Simulation summary

## (011) orthorhombic NbFeAl surface (space group Amm2, orthorhombic)
r2SCAN results
surface energy per unit area: 2.43 J m⁻²

## tetragonal CdIn₂GeAs₄ (space group I-4, tetragonal)
r2SCAN results
G: 29 GPa
elastic modulus (E): 75 GPa

## (011) orthorhombic Pd₂PtBi surface (space group Pmma, orthorhombic)
r2SCAN results
surface energy per unit area: 1.02 J m⁻²

## (101) orthorhombic aluminum fluoride oxide surface (space group Pnma, orthorhombic)
r2SCAN results
ionization energy: 9.37 eV

## rhombohedral Sc₃InS₆ (space group R3, rhombohedral)
HSE06 results
net magnetization: 0.00 Bohr magnetons per atom

## Al2WO6 (space group Pbcn), neutral W vacancy, W-rich
r2SCAN results
formation energy E_f: 16.32 eV

## orthorhombic CaVO3 (space group Pnma), (120) surface
r2SCAN results
WF: 4.11 eV

## orthorhombic Sr₈Cu₇BeF₃₂ (space group Immm, orthorhombic)
r2SCAN+U results
density ρ: 4.37 g cm⁻³
decomposition energy ΔEd (compound minus competing phases): 36 meV/atom

## orthorhombic thallium magnesium trichloride (space group Pnma, orthorhombic)
r2SCAN+rVV10 results
net magnetization: 0.00 Bohr magnetons per atom

## triclinic V₅C₂ (space group P-1, triclinic)
OFR2 results
formation energy per atom: -0.44 eV/atom

## epsilon-Bi2O3 (space group Pccn)
r2SCAN results
density ρ: 8.51 g cm⁻³
decomposition energy ΔEd (compound minus competing phases): -40 meV/atom
atomization energy per atom: 3.90 eV/atom
experiment: Bi2O3 (P21/c): cohesive energy = 3.61 eV per atom (heats of formation); Bi2O3 (monoclinic, P21/c): density = 9200 kg/m³

## rhombohedral Zn₃Al₂Te₆ (space group R3, rhombohedral)
r2SCAN+rVV10 results
density ρ: 5.15 g cm⁻³
decomposition energy ΔEd (compound minus competing phases): 19 meV/atom
atomization energy per atom: 3.03 eV/atom

## orthorhombic YNiAl₃ (space group Pnma, orthorhombic)
r2SCAN results
formation energy per atom: -0.63 eV/atom
experiment: formation enthalpy = -299 kJ/mol (high-temperature direct synthesis calorimetry)

## orthorhombic Al₄AsP₃ (space group Amm2, orthorhombic)
r2SCAN+rVV10 results
calculated band-gap energy: 1.62 eV

## hexagonal Li₃PdCu₃ (space group P6₃/m, hexagonal)
r2SCAN results
atomic volume: 12.6 Å³/atom

## MgSnP2 (space group I-42d)
the study of doping limits (r2SCAN+rVV10, against HSE06's band edges) results
n-type pinning energy below the CBM: 0.24 eV
VBM-referenced Fermi energy at the hole-doping limit: 0.65 eV

## rhombohedral Bi₃Te₂S₂ (space group R-3m, rhombohedral)
r2SCAN+rVV10 results
net magnetization: 0.00 Bohr magnetons per atom

## Cd5Te4S (space group R3m), neutral Cd vacancy, Cd-rich
r2SCAN+rVV10 results
formation energy E_f: 2.42 eV

## cubic U₃Fe₆Ge₂ (space group Im-3m, cubic)
r2SCAN results
net magnetization: 0.43 Bohr magnetons per atom

## hexagonal Nd₅Sb₃ (space group P6₃/mcm, hexagonal)
r2SCAN results
G: 35 GPa
elastic modulus (E): 88 GPa

## TaNi9Sb2 (space group P4/mmm)
r2SCAN results
transport spin polarization (negative if minority spins dominate): 0.00 %
ħω_p (minimum over directions): 1.34 eV
maximum directional plasma frequency ωp,max: 2.69 eV
resistivity × mean free path (ρλ): 26.4 10⁻¹⁶ Ω m²
ρλ figure of merit along the optimum axis: 19.9 10⁻¹⁶ Ω m²
ρ0λ along the worst transport axis: 76.9 10⁻¹⁶ Ω m²

## Gd₃Al₅O₁₂ garnet, Na interstitial (Naᵢ)
r2SCAN results
remark: with the framework broken
interstitial sodium binding energy: -4.47 eV

## CdZn4Te4Se (space group Imm2), Bi on Se's site
the study of a defect (r2SCAN+rVV10, against HSE06's band edges, with one trapped carrier's self-interaction removed) results
formation energy of the defect with the Fermi level at mid-gap, under growth conditions that favour it: 0.97 eV
defect formation energy E_f (most stable site, EF at mid-gap, growth conditions favoring the defect): 0.97 eV

## orthorhombic LiCaN (space group Pnma, orthorhombic)
r2SCAN results
density ρ: 2.39 g cm⁻³
decomposition energy ΔEd (compound minus competing phases): -37 meV/atom
atomization energy per atom: 3.59 eV/atom